Simulation summary

At the rev-vdW-DF2 level, hexagonal Co2Ge (at 5 GPa) shows a volume of 11 Å³ per atom. At the r2SCAN+D4 level, SrHgO2 (space group Pnma) shows an electron band mass of 0.38 m_0. At the CHGNet 0.3.0 (machine-learned potential) level, ZrTi2N3 (space group C2/m) (+1.2% biaxial strain in the (010) plane) shows a volume of 11 Å³ per atom. At the WC level, NbTaV2Si4 (space group Pmmm) shows a D(E) averaged from about 0.2 eV below to about 0.2 eV above EF of 0.593 states/eV per atom. At the MACE-MPA-0 (machine-learned potential) level, Ag2PbTe3 (space group Cc) shows an isotropic shear modulus μ (Hill approximation) of 4.22 GPa, an aggregate Young's modulus Y (VRH) of 12.16 GPa, a VRH Poisson's ratio of 0.442, a vL (polycrystal) of 2.527 km/s, an isotropic aggregate VS of 0.817 km/s and a ΘD (elastic) of 84.42 K. According to PET-OMat-S (machine-learned potential), RuCu (space group Cmmm) has a volume of 13 Å³ per atom. At the PBE+U level, BiCrMoO6 (space group P42nm) shows a magnetic moment per atom of 0.3 μB/atom. According to PET-OMat-S (machine-learned potential), PdAl2Sn2 (space group P-3m1) has a bulk modulus K of 63 GPa. At the rigid-ion Morse (force field) level, theta-Al2O3 (-0.5% uniaxial strain along [010]) (remark: without LO-TO splitting) shows a maximum zone-center phonon frequency (no LO-TO splitting) of 935 cm⁻¹. When unstrained Al2O3 (corundum, R-3c) is measured, the highest zone-centre phonon is 751 cm⁻¹ (ceramic, Raman backscattering). According to PBE+U, rhodochrosite (MnCO3) (-1% uniaxial strain along [11-20]) has a largest local magnetic moment (spin contribution) of 4.661 μ_B. As measured, unstrained MnCO3 (calcite, R-3c) has an ordered moment of 5 μB (for Mn). According to HSE06@PBE, Ge2BiSbS5 (space group Cm) has a calculated band gap Eg of 0.7 eV. At the rVV10 level, AuO2 (space group Cmcm) shows a bulk modulus K of 49 GPa. At the vdW-DF-cx level, LiNbO3 (space group R3c) shows a volume of 11 Å³ per atom. Experimentally, it has a volume of 10.61 Å³/atom (293 K, diffraction). According to GW (G₀W₀@PBE), HfSiO4 (space group F-43m) has a calculated band gap Eg of 7.0 eV. In experiments on HfSiO4 (amorphous), the band gap is 6.0 eV. At the DFT (r2SCAN) level, W3Cr5 (space group Cmm2) shows a calculated band gap Eg of 0.0 eV. At the DFT (PBEsol) level, HfZrV4N6 (space group C2/m) shows a volume of 10 Å³ per atom. According to DFT (PBE), InAlN2 (space group P3m1) has a volume of 13 Å³ per atom. According to MACE-MPA-0+D3(BJ) (machine-learned potential), In5AlN4P2 (space group Cm) (+3.6% uniaxial strain along [100]) has an elastic strain energy of 6.329 meV atom⁻¹ and a uniaxial stress σ (positive in tension) of 3.338 GPa. According to DFT (PBE), V3Ga (space group P63/mmc) has a volume of 14 Å³ per atom. According to DFT (PBE), fluorite MgF2 (space group Fm-3m) has a calculated smallest valence-to-conduction band gap at the same k-point of 6.818 eV. As measured, MgF2 (P42/mnm) has a band gap of 12.2 eV. According to PET-OMat-S (machine-learned potential), monoclinic HfO2 (space group P21/c) (+4.5% biaxial strain in the (001) plane) has a volume of 12 Å³ per atom. In experiments on unstrained HfO2 (P21/c), the volume is 11.53 Å³/atom (diffraction). At the DFT (PBE) level, GePdO2 (space group Imma) shows a crystal density of 6.345 g/cm^3, a ⟨dNN⟩ of 2.058 angstrom, a unit-cell edge length a of 5.206 angstrom, a unit-cell parameter b of 9.446 angstrom, a unit-cell parameter c of 4.492 angstrom and an average of the 4 shortest interatomic distances from the Ge site of 2.111 angstrom. At the DFT (PBEsol) level, RuMoN2 (space group R-3m) (at 2 GPa) shows a D(E) averaged from about 0.2 eV below to about 0.2 eV above EF of 0.667 states/eV per atom and a mean Fermi velocity ⟨vF⟩ of 4.781 10⁵ m/s. At the DFT (PBEsol) level, Ca2PbHfO6 (space group I4/m) (remark: doubtful) shows an orientationally averaged effective hole mass (harmonic average) of 4.553 m_0.